* 2H-WSe2, at 2 GPa: GFN1-xTB (tight binding) mean atomic volume 18.2 Å³ per atom [experimental value: WSe2 (P63/mmc) at ambient pressure: volume = 20.26 Å³/atom (diffraction)]
* ordered In0.5Ga0.5AlO3 [Cm], +1% biaxial strain in the (001) plane: PET-MAD-S 1.6 (machine-learned potential) mean atomic volume 10.4 Å³ per atom
* ordered Mg0.5Zn0.5O [P3m1], at 2.5 GPa: DFT (PBE) mean atomic volume 12.0 Å³ per atom
* alpha-Ga4GeO8, at 12 GPa: BLYP mean atomic volume 10.8 Å³ per atom [experimental value: Ga4GeO8 (C2/m) at ambient pressure: volume = 10.84 Å³/atom (diffraction)]
* SrCoOTe [Cmcm]: DFT (PBEsol) mean atomic volume 20.7 Å³ per atom
* Fe3Pt6Ni2Ag [C2/m], +2.4% biaxial strain in the (010) plane: SevenNet-0 (machine-learned potential) mean atomic volume 14.6 Å³ per atom
* TiGeS3Se [P3m1]: PBE+D3(BJ) mean atomic volume 19.6 Å³ per atom
* GaP [R-3m]: PET-MAD-S 1.6 (machine-learned potential) mean atomic volume 20.3 Å³ per atom [experimental value: GaP (F-43m): volume = 20.24 Å³/atom (diffraction)]
* cubic double perovskite Ba2BiSbO6, +1.2% biaxial strain in the (001) plane: DFT (r2SCAN) mean atomic volume 16.1 Å³ per atom [experimental value: unstrained Ba2BiSbO6 (Fm-3m): volume = 15.79 Å³/atom (diffraction)]
* NbCoSi [P-62m]: DFT (PBEsol) mean atomic volume 13.1 Å³ per atom
* ordered ZnS0.5Se0.25Te0.25 [P3m1], +3% uniaxial strain along [0001]: Stillinger-Weber (force field) mean atomic volume 23.3 Å³ per atom
* KLaZr2O6 [Pmma]: DFT (PBE) mean atomic volume 14.2 Å³ per atom
* Sn2S2SeTe [P3m1]: PBE+D3(BJ) mean atomic volume 25.2 Å³ per atom
* cubic CsPbBr3: PBE+D3(BJ) mean atomic volume 42.0 Å³ per atom [experimental value: volume = 40.45 Å³/atom (diffraction)]
* ZrTiO4 [Cm], +1.2% biaxial strain in the (010) plane: DFT (PBEsol) mean atomic volume 13.4 Å³ per atom
* Ta2O5 [I4/mmm], at 6 GPa: DFT (PBEsol) mean atomic volume 18.2 Å³ per atom [experimental value: Ta2O5 (Pmmm) at ambient pressure: volume = 12.73 Å³/atom (diffraction)]
* ZnTe: Stillinger-Weber (force field) mean atomic volume 28.4 Å³ per atom [experimental value: volume = 28.22 Å³/atom (diffraction)]
* Ga2ScN3 [P63mc], +2.4% uniaxial strain along [11-20]: CHGNet 0.3.0+D3(BJ) (machine-learned potential) mean atomic volume 12.4 Å³ per atom
* CoPtAl2 [P4/mmm]: DFT (PBE) mean atomic volume 13.2 Å³ per atom
* KLaCrO4 [Cmmm], Amm2 order with 67% unlike pairs: CHGNet 0.3.0 (machine-learned potential) mean atomic volume 13.8 Å³ per atom
* Bi3SbTe6 [R3m], -1.6% biaxial strain in the (0001) plane: PBE+D3(BJ) mean atomic volume 32.6 Å³ per atom
* ordered Sn0.4Ge0.6 [R-3m], +0.8% biaxial strain in the (0001) plane: PET-OMat-S (machine-learned potential) mean atomic volume 29.2 Å³ per atom
* TiCoPtCu [Pmmm]: DFT (PBEsol) mean atomic volume 12.7 Å³ per atom
* Mg7Al [P-6m2]: DFT (PBEsol) mean atomic volume 21.6 Å³ per atom
* BiSb [R3m], +4.5% biaxial strain in the (11-20) plane: PET-OMat-S (machine-learned potential) mean atomic volume 36.6 Å³ per atom
* TaP [P-6m2]: DFT (PBE) mean atomic volume 15.9 Å³ per atom
* monoclinic Ga2O3, +1.5% biaxial strain in the (010) plane: GFN1-xTB (tight binding) mean atomic volume 11.4 Å³ per atom [experimental value: unstrained Ga2O3 (C2/m): volume = 10.44 Å³/atom (273 K, diffraction)]
* Ta4OsFe2Ir [R-3m], -1.2% uniaxial strain along [0001]: DFT (PBEsol) mean atomic volume 15.0 Å³ per atom
* ThGeSe [I4/mmm]: DFT (PBEsol) mean atomic volume 23.3 Å³ per atom
* PtGe2 [Pnnm], +1% biaxial strain in the (001) plane: PET-MAD-S 1.6 (machine-learned potential) mean atomic volume 17.9 Å³ per atom [experimental value: unstrained PtGe2 (Pnnm): volume = 17.39 Å³/atom (diffraction)]
* Ag4FCl3 [P4/mmm], +1% biaxial strain in the (110) plane: GFN1-xTB (tight binding) mean atomic volume 20.4 Å³ per atom
* LaNbO4 [P-4m2], at 6 GPa: SevenNet-l3i5 (machine-learned potential) (remark: doubtful) mean atomic volume 11.1 Å³ per atom [experimental value: LaNbO4 (C2/c) at ambient pressure: volume = 13.95 Å³/atom (diffraction)]